Computed values

Crystal & Symmetry & Case & Method & Remark & Result & expt. \\
\hline
SrPdGa intermetallic & P-6m2 & - & BLYP & - & formation enthalpy -0.77 eV/atom & - \\
V2Pt3Zn intermetallic & P4/mmm & under uniaxial strain of +1.5% in the [001] direction, other dimensions fixed & SevenNet-l3i5 (machine-learned potential) & without LO-TO splitting & maximum zone-center phonon frequency (no LO-TO splitting) 270 cm^-1 & - \\
LaNi2Ga2 intermetallic & I4/mmm & - & PET-OMat-S (machine-learned potential) & - & formation enthalpy -0.54 eV/atom & - \\
Be2CdZn2S5 (beryllium cadmium zinc sulfide) & R3m & - & PBEsol & - & lowest ω_opt(Γ) (< 0 if imaginary) 42.39 cm^-1 & - \\
TiRhCu2Al8 & P422 & - & PET-OMat-S (machine-learned potential) & - & modulus of rigidity (Hill average) 14.71 GPa; Hill-averaged Young's modulus 42.03 GPa; elastic stiffness coefficient c11 113.8 GPa; elastic stiffness coefficient c12 110.8 GPa; elastic stiffness coefficient c13 74.50 GPa; elastic stiffness coefficient c33 136.5 GPa & - \\
W2RhAl intermetallic & I4/mmm & - & PBEsol & - & density of states within about 0.2 eV of the Fermi energy 0.605 states/eV per atom; average v_F 5.148 10⁵ m/s; Drude ħω_p (rms average over x, y and z) 6.008 eV; intraband plasma energy for polarisation parallel to the basal plane 6.330 eV; c-axis unscreened plasma energy 5.303 eV; direction-averaged ρλ 8.426 10⁻¹⁶ Ω m² & - \\
Ga2AlSbTe3 & Cm & on the lattice of Ga2AlAsTe3 & PBEsol & without LO-TO splitting & maximum zone-center phonon frequency (no LO-TO splitting) 374 cm^-1 & - \\
Cu2HgTiSe2Te2 & Fmm2 & - & PBEsol & - & lowest ω_opt(Γ) (< 0 if imaginary) 26.59 cm^-1 & - \\
Pb3GeO8 & P-4m2 & - & HSE06 & doubtful: it includes the strain energy of another functional's geometry & formation enthalpy -0.85 eV/atom & - \\
La6As2SbP3 & C2/m & - & TM & - & density of states within about 0.4 eV of the Fermi energy 0.178 states/eV per atom & - \\
CdSnO3 (cadmium tin oxide) & P2_1/m & -2.25% [010] uniaxial strain & r2SCAN+D3(BJ) & - & computed lowest direct bandgap 1.418 eV & unstrained CdSnO3 (Pnma): optical gap 3.0 eV (at an unstated temperature) \\
SbSO & I4/mmm & -2% [110] uniaxial strain & PBEsol & - & V/N 16.9 Å^3/atom & - \\
Sn2SiS2Se4 & P3m1 & at 1 GPa & rVV10 & without LO-TO splitting & maximum zone-center phonon frequency (no LO-TO splitting) 417 cm^-1 & - \\
CaAuAgIn intermetallic & F-43m & - & MS1 & - & V/N 21.2 Å^3/atom & - \\
IrPt4 & I4/m & +2% uniaxial strain along [110], other dimensions held & PBEsol & - & lowest ω_opt(Γ) (< 0 if imaginary) 93.68 cm^-1 & - \\
Ni2Co3Pd & P-6m2 & -1.5% biaxial strain in the (11-20) plane & r2SCAN & - & lowest ω_opt(Γ) (< 0 if imaginary) 66.64 cm^-1 & - \\